Calculated properties

r²SCAN+rVV10 run on chalcopyrite ZnGeP2 in I-42d finished: volume = 19.7 Å³ per atom [measured: volume = 20.05 Å³/atom (diffraction)]
HSE06 run on orthorhombic VCsO3 in Pbcm (remark: it relaxed far from the starting structure) finished: volume = 22.1 Å³ per atom [measured: volume = 19.11 Å³/atom (diffraction)]
LAK run on KSbSe2 in P-1 (remark: it relaxed far from the starting structure) finished: volume = 33.6 Å³ per atom [measured: volume = 30.48 Å³/atom (diffraction)]
PBE0 run on rhombohedral K3B6O10Br in R3m finished: volume = 13.2 Å³ per atom [measured: volume = 13.08 Å³/atom (293 K, diffraction)]
vdW-DF-cx run on cubic Laves phase Ir2Y finished: volume = 17.6 Å³ per atom [measured: volume = 17.75 Å³/atom (diffraction)]
r²SCAN, at 300 K with vibrations run on monoclinic ZrO2 in P21/c finished: volume = 11.9 Å³ per atom [measured: volume = 11.72 Å³/atom (diffraction)]
LDA run on triclinic Nb2Tl4S11 in P-1 finished: volume = 23.3 Å³ per atom [measured: volume = 25.44 Å³/atom (diffraction)]
r²SCAN+rVV10 run on lead hexaferrite (Fe12PbO19) finished: volume = 10.6 Å³ per atom [measured: volume = 10.44 Å³/atom (diffraction)]
revPBE run on orthorhombic Nb2K4S11 in Pca2_1 finished: volume = 30.3 Å³ per atom [measured: volume = 25.87 Å³/atom (293 K, diffraction)]
SCAN run on beta-Na2S2 finished: volume = 21.6 Å³ per atom [measured: Na2S2 (R-3m): volume = 26.23 Å³/atom (diffraction)]
OFR2 run on tetragonal NiMn in P4/mmm finished: volume = 11.3 Å³ per atom [measured: volume = 11.89 Å³/atom (diffraction)]
HSE06 run on orthorhombic IrSe2 in Pnma finished: volume = 19.4 Å³ per atom [measured: volume = 19.35 Å³/atom (diffraction)]